First-principles data

celestine (SrSO$_4$) | PBEsol | V/N: 13 A^3/atom; vs observed: volume = 12.83 Å³/atom (diffraction)
rhombohedral Ni$_3$Ti$_4$ (R$\bar{3}$, rhombohedral), W replacing Ti (W$_\text{Ti}$) (site 1 of 3), 1 in 16 | rVV10 | D(E) averaged from about 0.4 eV below to about 0.4 eV above E$_F$: 1.283 states/eV per atom